Simulation summary

## wurtzite GaP
DD-r2SCANH results
calculated band gap: 2.22 eV
observed: GaP (P63mc): band gap = 2.19 eV (nanostructure, film, 10 K, photoluminescence excitation)

## Cd4STe3 (P3m1)
DFT (r2SCAN) results
calculated band gap: 0.70 eV

## MgH12TeO9 (R3)
DD-RSH-CAM results
calculated band gap: 7.64 eV

## CaIrO3-type MgGeO3, +2% equibiaxial strain in (100)
DFT (r2SCAN) results
calculated band gap: 3.35 eV
observed: unstrained MgGeO3 (Pbca): optical gap = 5.68 eV (polycrystal, 295 K, diffuse reflectance)